## Mn₂InGe in No. 107
AM05 results
calculated VBM–CBM gap: 0.00 eV

## RbCdInBr₆ in No. 149
PBEsol+D3(BJ) results
remark: doubtful: it relaxed to a cell whose proportions differ from the given one's by over 8%
calculated VBM–CBM gap: 2.65 eV

## Zr₂TiS₃Se₃ in No. 146
HSE06 hybrid DFT results
calculated VBM–CBM gap: 0.96 eV

## D022 MoNi₃ in No. 139
WC results
calculated VBM–CBM gap: 0.00 eV

## LiZrIn₆ in No. 123
MGGAC results
calculated VBM–CBM gap: 0.00 eV

## TaZr2MoP4 in Pmm2
PBEsol+DMFT results
calculated VBM–CBM gap: 0.00 eV

## zinc-blende InSb in F-43m, -2% uniaxial strain along [110]
HISS results
calculated VBM–CBM gap: 0.70 eV
observed: unstrained InSb (sphalerite, F-43m): band gap 0.17 eV (300 K, direct)

## Pb₂GeSi₉ in No. 156
GGA-PBEsol results
calculated VBM–CBM gap: 0.00 eV

## GaBP₂ in No. 156, +1% uniaxial strain along [1-100]
MS-PBEl results
remark: doubtful: the cell may not be fully relaxed
calculated VBM–CBM gap: 0.70 eV

## BiAsO4 in Pbcn
HSE06 hybrid DFT results
calculated VBM–CBM gap: 4.30 eV

## FeSi-type RuSi in P213
PBEsol+DMFT results
calculated VBM–CBM gap: 0.00 eV
observed: band gap 0.31 eV (activated resistivity)

## MnCoSi4 in P4/mmm, on the lattice of MnOsSi4
r2SCAN meta-GGA results
calculated VBM–CBM gap: 0.00 eV